First-principles data

- AlTa₃C₂ MAX phase, -2.25% biaxial strain in the (0001) plane: PBE atomic volume 13.0 Å^3/atom [experimental value: unstrained AlTa3C2 (P63/mmc): volume = 13.32 Å³/atom (293 K, diffraction)]